First-principles data

We ran HSE06 on NbAu2 (space group P6/mmm) (-4.5% biaxial strain in the (11-20) plane, other dimensions held) and found that its calculated band-gap energy is 0.0 eV.
When orthorhombic OsRhPtNi intermetallic (space group Pmmm, No. 47) ((010) biaxial strain, ε = +1.2%) is calculated with r2SCAN, the calculated band-gap energy is 0.0 eV.
We ran PBEsol+D3 on cubic CsNa$_{2}$As (cesium sodium arsenide) (space group Fm$\bar{3}$m, No. 225) and found that its calculated band-gap energy is 0.7 eV.
When trigonal CsLiHgF$_{6}$ (cesium lithium mercury fluoride) (space group P$\bar{3}$1m, No. 162) is calculated with PBEsol, the calculated band-gap energy is 0.0 eV.
When monoclinic Ca$_{2}$La$_{2}$Pd$_{2}$CuAg (space group Cm, No. 8) (at p = 1.5 GPa) is calculated with HSE12s+SOC, the calculated band-gap energy is 0.0 eV.
We ran r2SCAN+rVV10 on C3Si5 (space group Pmm2) and found that its calculated band-gap energy is 0.0 eV.
When Pd2CuIn (space group P4/mmm) (-2% biaxial strain in the (110) plane) is calculated with WC, the calculated band-gap energy is 0.0 eV.
We ran r2SCAN on orthorhombic TiTaRe$_{3}$ intermetallic (space group Fmm2, No. 42) ((001) biaxial strain, ε = -1.2%) and found that its calculated band-gap energy is 0.0 eV.
When tetragonal BaIn$_{2}$O$_{4}$ (barium indium oxide) (space group I4/mmm, No. 139) (at the lattice parameters of SrIn$_{2}$O$_{4}$) is calculated with HSE06+D3(BJ), the calculated band-gap energy is 2.4 eV. Experiment gives unstrained BaIn2O4 (monoclinic, P21/c) a band gap of 2.8 eV (powder, diffuse reflectance).
We ran B3PW91 on hexagonal Ba$_{3}$SrTa$_{2}$O$_{9}$ (barium strontium tantalum oxide) (space group P6$_{3}$/m, No. 176) (at p = 6 GPa) and found that its calculated band-gap energy is 6.0 eV.
When monoclinic Pd$_{8}$InSn$_{2}$ intermetallic (space group C2/m, No. 12) (at the lattice parameters of Au$_{8}$InSn$_{2}$) is calculated with rev-vdW-DF2, the calculated band-gap energy is 0.0 eV.
We ran DD-r2SCANH on Ge3Si3N8 (space group R3) (+1.5% biaxial strain in the (0001) plane) and found that its calculated band-gap energy is 4.8 eV.